First-principles data

Q: What does DFT-PBEsol give for AuCuSn2 in P-31m?
A: The volume is 20 Å³ per atom.

Q: What does PET-OMat-S (machine-learned potential) give for Ca2RuO4 in Cmce (-1% biaxial strain in the (001) plane)?
A: The volume is 13 Å³ per atom.
In the lab, unstrained Ca2RuO4 (Pbca) shows a volume of 12.69 Å³/atom (diffraction).

Q: What does DFT-PBEsol give for HfMoN2 in P-6m2 (+0.8% biaxial strain in the (10-10) plane)?
A: The density of states within about 0.2 eV of the Fermi level is 0.277 states/eV per atom, the mean Fermi velocity is 2.417 10⁵ m/s, the energy relative to the unstrained cell is 2.617 meV/atom and the mean in-plane stress, positive in tension is 5.077 GPa.

Task: estimate the PBEsol+D3(BJ) result for trigonal Se in P3221 (remark: without LO-TO splitting).
Answer: highest zone-center phonon frequency 194 cm⁻¹
Measurements on it find a highest zone-centre phonon of 237 cm⁻¹ (trigonal, A1 mode, Raman scattering).

Q: What does DFT-PBEsol give for Fe2GeS4 (iron germanium sulfide) in Fd-3m, No. 227?
A: The volume is 16 Å³ per atom.

Q: What does HSE06@PBE give for 2H-gallium antimonide?
A: The computed smallest direct gap is 0.672 eV.
In experiments on GaSb (P63mc), the band gap is 0.84 eV (nanostructure, monochromated valence EELS onset).

Task: estimate the DFT-PBE result for a sheet of WMoTe4 (+2.4% biaxial strain in its plane) (remark: without LO-TO splitting).
Answer: highest zone-center phonon frequency 266 cm⁻¹

Task: estimate the DFT-PBE result for Mg3SeTe2 in P6_3mc, No. 186.
Answer: elastic constant C13 25.43 GPa, elastic constant C33 59.34 GPa and elastic constant C44 11.46 GPa